tetragonal BaO2 (I4/mmm); OFR2; enthalpy of formation: -2.07 eV/atom [expt.: formation enthalpy = -634.2 kJ/mol (298 K, Kubaschewski thermochemical tables)]
Cu3Ni3C2 (R32), 1 + 1 superlattice; PET-OMat-S (machine-learned potential); enthalpy of formation: 0.28 eV/atom
orthorhombic YbPt2As2 (Fmmm); DFT (PBEsol); enthalpy of formation: -0.69 eV/atom
triclinic In2H2SeS (P1), superlattice, 1/1 stacking; mBEEF (remark: doubtful: it includes the strain energy of another functional's geometry); enthalpy of formation: -0.41 eV/atom
NaAgCu2Zr2S6 (Amm2), 1 + 1 superlattice; r2SCAN meta-GGA; enthalpy of formation: -1.20 eV/atom
triclinic CaMgGeSiN4 (P1), superlattice, 2/2 stacking; PET-OMat-S (machine-learned potential); enthalpy of formation: -0.89 eV/atom
monoclinic SrCaCo4Ga4 (P2/c), superlattice, 2/2 stacking; r2SCAN meta-GGA; enthalpy of formation: -0.15 eV/atom
orthorhombic NbVC2 (Pmmm), superlattice, 3/3 stacking; DFT (PBEsol); enthalpy of formation: -0.53 eV/atom
tetragonal TaNb3Co2Ni2 (I4mm), superlattice, 1/1 stacking; SevenNet-l3i5 (machine-learned potential); enthalpy of formation: -0.16 eV/atom
VCuAl (P4/nmm); PET-OMat-S (machine-learned potential); enthalpy of formation: -0.19 eV/atom
Cd4MgHgSe4Te2 (Pmn21), 2 + 2 superlattice; PET-MAD-S 1.6 (machine-learned potential); enthalpy of formation: -0.72 eV/atom
Ba2Sr2SbBiO (I4mm), 1 + 1 superlattice; vdW-DF-cx (remark: doubtful: it includes the strain energy of another functional's geometry); enthalpy of formation: -1.66 eV/atom
orthorhombic VWNi8 (Pmmn), superlattice, 2/2 stacking; MACE-MPA-0 (machine-learned potential); enthalpy of formation: -0.06 eV/atom
tetragonal Ca4LaLuGe2N2 (P4/mmm), superlattice, 2/2 stacking; LAK (remark: doubtful: it includes the strain energy of another functional's geometry); enthalpy of formation: -0.98 eV/atom
orthorhombic Au4CuIn (Cmmm); mBEEF (remark: doubtful: it includes the strain energy of another functional's geometry); enthalpy of formation: -0.10 eV/atom
rhombohedral RuPtCoNi2Al3 (R3m), superlattice, 2/2 stacking; vdW-DF-cx (remark: doubtful: it includes the strain energy of another functional's geometry); enthalpy of formation: -0.52 eV/atom
orthorhombic AuCuCoSn (Pmmm); DFT (PBEsol); enthalpy of formation: 0.03 eV/atom
trigonal Co2PtNi3 (P3m1); PET-OMat-S (machine-learned potential); enthalpy of formation: 0.04 eV/atom
trigonal Y2Pt2NiPdIn2 (P3m1), superlattice, 2/2 stacking; DFT (PBEsol); enthalpy of formation: -0.81 eV/atom
tetragonal BaPtGaSn2 (I4mm); HSE06 hybrid DFT; enthalpy of formation: -0.77 eV/atom
monoclinic Y2SeSF2 (P2/m), superlattice, 1/1 stacking; r2SCAN meta-GGA; enthalpy of formation: -3.23 eV/atom
tetragonal GePbC (I4_1md); MACE-MPA-0 (machine-learned potential) (remark: doubtful: it relaxed to a cell whose proportions differ from the given one's by over 8%); enthalpy of formation: 0.80 eV/atom
Rb2CaMgSb2 (P-4m2); r2SCAN meta-GGA; enthalpy of formation: -0.86 eV/atom
tetragonal CaYS2 (P4/mmm); MACE-MPA-0 (machine-learned potential); enthalpy of formation: -2.06 eV/atom